Within DFT-LDA, ordered In₀.₅Al₀.₅As₀.₂₅Sb₀.₇₅ (R3m, No. 160) is found to have a mean atomic volume of 29.5 A^3/atom.
Nb1 O4 Y1 (I4̄m2, No. 119) was studied in DFT (PBEsol), where its mean atomic volume equals 14.5 A^3/atom. Measurements on Nb1 O4 Y1 (C2/c) find a volume of 12.36 Å³/atom (diffraction).
Mo1 N2 Ti1 (P3̄m1, No. 164) (+3% uniaxial deformation along [11̄00]) was studied in vdW-DF2, where its mean atomic volume equals 10.8 A^3/atom.
C2 Mo1 Nb1 (P4/mmm, No. 123) was studied in WC, where its mean atomic volume equals 10.6 A^3/atom.